First-principles data

CaSnO3 [Cmcm], +1% uniaxial strain along [100] / r2SCAN0 / calculated smallest direct gap: 5.386 eV
NaFeO3 [R-3c] / DFT (PBEsol) (remark: not the ground state) / lowest optical phonon at the zone centre (negative if imaginary): -270.6 cm⁻¹
rock-salt TaC [Fm-3m], -1.5% uniaxial strain along [111] / N12 / calculated band gap: 0.0 eV
TlNbO4 [Pnc2] / DFT (PBEsol) (remark: doubtful: two programs disagree under PBEsol) / electron effective mass: 0.84 m_e
Fr2RbK3H6 [Cm] / DFT (PBEsol) (remark: doubtful) / electron effective mass: 0.42 m_e
SrSn2Bi [P4/mmm] / PET-MAD-S 1.6 (machine-learned potential) / formation energy: -0.4 eV/atom
ZrWMoN2 [Cc] / SG4 / density of states within about 0.2 eV of the Fermi level: 0.437 states/eV per atom
BaLa2ZnO5 [I4/mcm] / DFT (r2SCAN) / lattice constant a: 6.904 Å / lattice constant c: 11.59 Å / density: 6.739 g/cm³ / mean distance to the nearest neighbour: 2.212 Å / mean distance from Ba to its 10 nearest neighbours: 2.955 Å [experiment: a = 6.91, c = 11.598 Å (tetragonal, x-ray powder Rietveld refinement)]
CuHg2InSe4 [I-4] / BEEF-vdW / volume: 29 Å³/atom
Mg2Au3Sb [P-3m1] / DFT (r2SCAN) / resistivity times mean free path, ρλ (along c): 10.20 10⁻¹⁶ Ω m²
Ge2MnSe4 [R-3m], under an applied pressure of 1 GPa / DFT (r2SCAN) / magnetic moment: 0.5 μB/atom
RbAu3Te2 [P-3m1] / optPBE-vdW (remark: doubtful: it relaxed to a cell whose proportions differ from the given one's by over 8%) / calculated band gap: 1.7 eV
InGa5ScSb7 [R3m] / hybrid DFT (HSE06) / calculated smallest direct gap: 0.678 eV / hole mass (harmonic mean over directions): 0.189 m_e
K3LuBr6 [C2/m] / hybrid DFT (HSE06) / calculated smallest direct gap: 5.593 eV
ZrMo2SiC4 [P3m1], biaxially strained by -1% in the (10-10) plane / PET-OMat-S (machine-learned potential) (remark: without LO-TO splitting) / highest zone-center phonon: 748 cm-1
rutile GeO2 [P42/mnm], +2% biaxial strain in the (110) plane, other dimensions held / DFT (r2SCAN) / calculated smallest direct gap: 1.813 eV [experiment: unstrained GeO2 (rutile, P42/mnm): band gap 4.6 eV]
InAl3As4 [P-43m], +1.6% uniaxial strain parallel to [001] / DFT (PBEsol) / volume: 24 Å³/atom
Sc3SiN [P4/mbm] / hybrid DFT (HSE06) / density of states within about 0.4 eV of the Fermi level: 0.604 states/eV per atom
ZnYAl4 [P-3m1] / hybrid DFT (HSE06) / calculated band gap: 0.0 eV
NaAgLiSb [P63mc], -0.5% biaxial strain in the (0001) plane / PET-OMat-S (machine-learned potential) / lowest optical phonon at the zone centre (negative if imaginary): 37.91 cm⁻¹
NiIn2 [Fm-3m] / MS2 / volume: 19 Å³/atom
GeSbSe3 [R-3] / HSE06+D3(BJ) / formation energy: -0.3 eV/atom
HgZn3S4 [P-43m] / hybrid DFT (HSE06) / volume: 21 Å³/atom
Sr2TlInBr2Cl4 [P1] / vdW-DF-cx (remark: doubtful: it relaxed to a cell whose proportions differ from the given one's by over 8%) / hole mass (harmonic mean over directions): 2.286 m_e / energy of mixing from Sr2TlInBr6 and Sr2TlInCl6 in the R3 structure: -1.452 meV/atom
In2GeO [I-42d] / hybrid DFT (HSE06) / density of states within about 0.2 eV of the Fermi level: 0.076 states/eV per atom / shear modulus (Hill average): 20.04 GPa / Young's modulus (Hill average): 54.92 GPa / elastic constant C11: 77.82 GPa / elastic constant C12: 66.34 GPa / elastic constant C13: 61.53 GPa
TiPb2O6 [P-31m] / WC / volume: 13 Å³/atom
LuInN2 [I41/amd] / DFT (r2SCAN) / electron effective mass: 0.16 m_e
Ba4BiTaO8 [Cmmm] / DFT (PBEsol) (remark: without LO-TO splitting) / highest zone-center phonon: 786 cm-1
Li2MgZnAs2 [P-4m2] / PET-OMat-S (machine-learned potential) / volume: 19 Å³/atom
Hf2W3CN4 [P3m1] / DFT (r2SCAN) / formation energy: -0.8 eV/atom
RbNa2CuO2 [Pnnm] / DFT (r2SCAN) / calculated smallest direct gap: 2.091 eV
V3Ir5 [Amm2] / DFT (LDA) / density of states within about 0.2 eV of the Fermi level: 0.808 states/eV per atom